When Y2Sc2O (P4/mmm) (at 6 GPa) is calculated with MACE-MPA-0 (machine-learned potential), the volume is 20.5 Å3/atom.
When MnPd (P4/mmm) (at 6 GPa) is calculated with PBEsol+SOC (remark: not the ground state), the theoretical VBM–CBM gap is 0.00 eV.
When CoAg2Cu2 (I4/mmm) is calculated with PET-OMat-S (machine-learned potential), the lowest zone-center optical phonon frequency (negative if imaginary) is 76.66 cm⁻¹.
When BaCrO4 (I4_1/a) (at 5 GPa) is calculated with r²SCAN, the theoretical VBM–CBM gap is 2.69 eV. As measured, BaCrO4 (Pnma) at ambient pressure has an optical gap of 2.63 eV (at an unstated temperature).
We ran GGA-PBEsol on CoAl5 (P4/mmm) (remark: without LO-TO splitting) and found that its top zone-centre optical mode is 335 cm⁻¹.
When Ba2PtHgN (P4/mmm) is calculated with HSE06, the elastic stiffness constant C33 is 223.6 GPa, the elastic stiffness constant C44 is 22.54 GPa, the νH is 0.313, the polycrystalline longitudinal elastic wave velocity vl is 3.228 km s⁻¹, the shear sound speed (polycrystalline) is 1.685 km s⁻¹ and the Debye temperature from elastic constants is 188.1 K.
We ran SevenNet-0 (machine-learned potential) on MnFe5CoGe (P2/m) (+3% biaxial strain in the (100) plane) and found that its strain-induced change in total energy is 19.95 meV/atom and its average in-plane stress (tensile positive) is 8.598 GPa.
We ran GGA-PBEsol on Fe4IrRhSi2 (P-4m2) and found that its magnetization M is 1.18 μB per atom.
When CaScS2 (R-3m) is calculated with HSE12s, the volume is 19.7 Å3/atom.
When VN4 (P-1) is calculated with r2SCAN+D3(BJ) (remark: not the ground state), the magnetization M is 0.44 μB per atom.
We ran GLLB-SC on In3GaP4 (Amm2) (+0.75% biaxial strain in the (001) plane) and found that its mh* (harmonic average over directions) is 0.193 m_e.
When Ti5Mo (P-3m1) (on the lattice of V5Mo) is calculated with HSE06 (remark: doubtful: it relaxed to a cell whose proportions differ from the given one's by over 8%), the average DOS within approximately ±0.2 eV of the Fermi level is 0.791 states/eV per atom, the elastic stiffness constant C11 is 274.2 GPa, the elastic stiffness constant C12 is 324.0 GPa, the elastic stiffness constant C13 is 188.8 GPa, the elastic stiffness constant C33 is 384.1 GPa and the elastic stiffness constant C44 is 42.95 GPa.
We ran GGA-PBEsol on HgMoF6 (P6_3/mmc) and found that its ΔEf is -2.15 eV per atom.
When CrAlF6 (P4/mmm) (spins up-up-down) is calculated with DD-RSH-CAM, the magnetization M is 0.12 μB per atom.
We ran r2SCAN+SOC on LaCuAuSn2 (I-4m2) (on the lattice of LaCuAuGe2) and found that its average DOS within approximately ±0.2 eV of the Fermi level is 0.253 states/eV per atom.
We ran rSCAN on Ta5Nb5Mn2 (Pmmm) (remark: doubtful: it includes the strain energy of another functional's geometry) and found that its ΔEf is 0.06 eV per atom.